HSE06 gives the (112̄0) hexagonal BiZnFr surface [P6̄m2, no. 187] (d_slab = 4.7 Å) a calculated direct gap E_g,dir of 1.384 eV.
HSE03+SOC predicts that the (0001) trigonal PtRh₂ surface [P3̄m1, no. 164] (d_slab = 6.6 Å) has a DOS within ~0.2 eV of E_F of 1.392 states/eV per atom.
GGA-PBEsol predicts that orthorhombic AlTi₃Rh₆Ir₆ [Fmm2, no. 42] has a DOS within ~0.4 eV of E_F of 0.823 states/eV per atom, a G_VRH of 147.0 GPa, an isotropic Young's modulus in the Voigt–Reuss–Hill (VRH) scheme of 376.8 GPa, a highest Γ-point phonon frequency of the simulation cell of 291.2 cm⁻¹, an E_mix (ref. Ir₃Rh₃Al₂ and Ir₃Rh₃Ti₂, both Pmmm) of -5.939 meV per atom and a Hill-averaged Poisson ratio of 0.281.
GGA-PBEsol predicts that rhombohedral TaNaO₃ [R3c, no. 161] has a static ε_r of 135. When TaNaO3 (Pnma) is measured, the static permittivity is 113.8 (polycrystal, microwave measurement at 3.52 GHz).
GGA-PBEsol predicts that the (0001) rhombohedral NiMgO₃ surface [R3̄, no. 148] (d_slab = 13.5 Å) has an electron affinity χ of 6.4 eV.
DD-r2SCANH predicts that As substituting for S (As_S) (site 1 of 6) in trigonal Hf₂S₃Se [P3m1, no. 156] (x_As = 4.17%) has a calculated largest E_g near the Fermi energy of 1.124 eV and a calculated gap between the highest occupied and lowest unoccupied levels of 0.000 eV.
rev-vdW-DF2 predicts that a sheet of Hf3S4Se2 [P31m] (1 layer) (remark: doubtful) has an ionization potential (IP) of 6.3 eV.
optB88-vdW predicts that Ge substituting for Sn (site 2 of 3) in La2PdCu3Sn4 [C222] (1 in 12) (remark: doubtful: it includes the strain energy of another functional's geometry) has a substitutional energy of -0.1 eV.